* In5P3As2 in I-4m2: DFT-PBE volume 27.7 A^3/atom
* hexagonal ordered Na0.5Li0.5Te in P6_3/mmc: DFT-PBE volume 29.7 A^3/atom
* rhombohedral In2SbBi in R3m, +1.6% biaxial strain in the (0001) plane: DFT-PBEsol volume 37.0 A^3/atom
* rhombohedral ordered In0.4Ga0.6As in R3m, +3% biaxial strain in the (0001) plane: DFT-PBEsol volume 26.0 A^3/atom
* rock-salt SiC: PBE+D3(BJ) volume 8.2 A^3/atom; vs measured: SiC (R3m): volume = 10.36 Å³/atom (diffraction)
* tetragonal PbCuH4 in P4/mmm: DFT-PBEsol volume 9.6 A^3/atom
* diamond cubic Si in Fd-3m: MACE-MPA-0 (machine-learned potential) volume 20.4 A^3/atom; vs measured: volume = 20.02 Å³/atom (diffraction)
* tetragonal MgS3 in P-42_1m: DFT-PBEsol volume 22.6 A^3/atom
* monoclinic Hf2TiN3 in C2/m, -1% uniaxial strain along [001]: PET-OMAD-S (machine-learned potential) volume 10.7 A^3/atom
* perovskite SrCoO3, -1% biaxial strain in the (001) plane: PET-OMat-S (machine-learned potential) volume 11.5 A^3/atom; vs measured: unstrained SrCoO3 (Pm-3m): volume = 11.23 Å³/atom (diffraction)
* rhombohedral LiTaO3 in R-3c: vdW-DF2 volume 11.3 A^3/atom; vs measured: LiTaO3 (R3c): volume = 10.57 Å³/atom (293 K, diffraction)
* orthorhombic Pb2HfSnO6 in Pmm2, +1% biaxial strain in the (010) plane: DFT-r2SCAN volume 14.2 A^3/atom
* orthorhombic ordered Si0.5Ge0.5 in Pmma, -2% biaxial strain in the (100) plane: DFT-PBEsol volume 20.6 A^3/atom
* Al4PAs2Sb in Pmm2, +2.4% uniaxial strain along [100]: GFN1-xTB (tight binding) volume 22.5 A^3/atom
* orthorhombic HfV2O6 in C222, spins ferromagnetic: DFT-PBE volume 20.7 A^3/atom
* monoclinic ordered Cd0.75Zn0.25S0.25Se0.75 in Pm: DFT-PBE volume 27.2 A^3/atom
* hexagonal YAlO3 in P6_3/mmc: DFT (LDA) volume 11.4 A^3/atom; vs measured: volume = 12.34 Å³/atom (diffraction)
* monoclinic ZrNbRu2Si2 in Pm, +2% uniaxial strain along [100]: PET-MAD-S 1.6 (machine-learned potential) volume 15.3 A^3/atom
* wurtzite InN in P63mc, +1.2% biaxial strain in the (0001) plane: DFT-PBEsol volume 15.6 A^3/atom; vs measured: unstrained InN (P63mc): volume = 15.39 Å³/atom (diffraction)
* hexagonal SiO2 in P6_522, +0.75% uniaxial strain along [0001]: DFT-PBEsol volume 18.3 A^3/atom; vs measured: unstrained SiO2 (P3221): volume = 12.55 Å³/atom (diffraction)
* rhombohedral Zr3Sn3N8 in R3: DFT-PBE volume 15.9 A^3/atom
* rhombohedral InTe in R3m: DFT (LDA) volume 34.2 A^3/atom; vs measured: InTe (Fm-3m): volume = 29.22 Å³/atom (diffraction)
* orthorhombic MoP2 in Cmc2_1: rSCAN volume 14.7 A^3/atom
* rhombohedral Li2AuCuCd4 in R3m: DFT-PBEsol volume 16.8 A^3/atom
* tetragonal MnFePt6 in P4/mmm: PET-OMat-S (machine-learned potential) volume 15.0 A^3/atom
* rhombohedral BiSbSeTe2 in R3m: PBE+D3(BJ) volume 30.7 A^3/atom
* Pb4GeCSn2 in Pm: DFT-PBE volume 28.2 A^3/atom
* shandite-type Ni3Sn2S2, at 10 GPa: rev-vdW-DF2 volume 15.3 A^3/atom; vs measured: Ni3Sn2S2 (R-3m) at ambient pressure: volume = 16.19 Å³/atom (diffraction)
* tetragonal ordered Ge0.75Sn0.25 in P-4m2, +1.2% uniaxial strain along [110]: DFT (LDA) volume 24.6 A^3/atom
* hexagonal CsBe3MnF9 in P-6c2: PBE+U volume 15.3 A^3/atom
* Tl-2201 (Tl2Ba2CuO6) in I4/mmm, +2.25% biaxial strain in the (100) plane: DFT-PBE volume 17.0 A^3/atom; vs measured: unstrained Tl2Ba2CuO6 (Cmce): volume = 15.87 Å³/atom (diffraction)
* hexagonal HfV4C3 in P6_3/mmc, -1% uniaxial strain along [0001]: DFT-r2SCAN volume 11.1 A^3/atom